Simulation summary

Bi (bismuth) (Pmma, No. 51) by TPSS (remark: doubtful: it relaxed to a cell whose proportions differ from the given one's by over 8%) => atomic volume 33 Å3/atom; vs observed: Bi (R-3m): volume 35.39 Å³/atom (diffraction)
NbTi$_{3}$Si$_{2}$Ge$_{2}$ (Pmm2, No. 25) by GGA-PBEsol => atomic volume 15 Å3/atom